## LiYCu2P2 [P-3m1]
mBEEF results
remark: doubtful: it includes the strain energy of another functional's geometry
formation energy per atom: -0.9 eV per atom

## SnGeS4 [P2221], 2 + 2 superlattice
DFT-r2SCAN results
formation energy per atom: -0.4 eV per atom

## ordered Al0.5In0.5Se [Pmmm], 3 + 3 superlattice
MS-B86bl results
formation energy per atom: -0.4 eV per atom

## Cs3RbSn4Bi4 [Cm]
MACE-MPA-0 (machine-learned potential) results
formation energy per atom: -0.3 eV per atom

## Ni2BC [Amm2], 1 + 1 superlattice
DFT-PBEsol results
formation energy per atom: 0.1 eV per atom

## Y2Pt4PbGe [P-6m2], 2 + 2 superlattice
DFT-r2SCAN results
formation energy per atom: -0.9 eV per atom

## SrLaRh [Cmcm]
BEEF-vdW results
formation energy per atom: -0.5 eV per atom

## ordered MnAl0.5In0.25Ga0.25 [P4/mmm], 2 + 2 superlattice
DFT-r2SCAN results
remark: doubtful
formation energy per atom: -0.2 eV per atom

## Y2CuInC [P4/mmm]
SevenNet-0 (machine-learned potential) results
formation energy per atom: -0.3 eV per atom

## full-Heusler Sr2AuBi
DFT (LDA) results
remark: doubtful: it includes the strain energy of another functional's geometry
formation energy per atom: -0.9 eV per atom

## TbYCuInC [Pmm2], 2 + 2 superlattice
DFT-r2SCAN results
remark: doubtful: it includes the strain energy of another functional's geometry
formation energy per atom: -0.4 eV per atom

## B2 MgY [Pm-3m]
WC results
formation energy per atom: -0.1 eV per atom
lab value: formation enthalpy = -25.2 kJ/mol (powder)

## CaMgSn2O6 [C2/m], 2 + 2 superlattice
DFT-r2SCAN results
formation energy per atom: -2.3 eV per atom

## ordered Li0.5Na0.5TaSe3 [Amm2]
DFT-r2SCAN results
formation energy per atom: -0.8 eV per atom

## cerium disulfide [Fm-3m]
LAK results
formation energy per atom: -2.1 eV per atom
lab value: CeS2 (phase not stated): formation enthalpy = -153.9 kcal/mol (298 K)

## TaNb2In [P2/c], 2 + 2 superlattice
DFT-HSE06 results
formation energy per atom: 0.2 eV per atom

## Ca2Eu2As2O [Cmm2], 2 + 2 superlattice
DFT-PBEsol results
formation energy per atom: -1.7 eV per atom

## YGaSiGe [P4/mmm], 1 + 1 superlattice
DFT-HSE06 results
formation energy per atom: -0.4 eV per atom

## BaNiS3 [P63/mmc]
r²SCAN+rVV10 results
formation energy per atom: -1.2 eV per atom

## Zr4IrCu [P4/mmm]
DFT-HSE06 results
remark: doubtful: it includes the strain energy of another functional's geometry
formation energy per atom: -0.4 eV per atom

## ordered ZnIn0.5Ga0.5PO [Pm], 2 + 2 superlattice
DFT-HSE06 results
remark: doubtful: it includes the strain energy of another functional's geometry
formation energy per atom: -0.8 eV per atom

## VCo3 [Pm-3m]
DFT-r2SCAN results
formation energy per atom: 0.0 eV per atom

## ordered SrAgBiSe1.5S1.5 [Pm], 1 + 1 superlattice
DFT-PBEsol results
formation energy per atom: -0.9 eV per atom

## Rb2CuAuC4 [P4/mmm], 3 + 3 superlattice
DFT-r2SCAN results
formation energy per atom: 0.1 eV per atom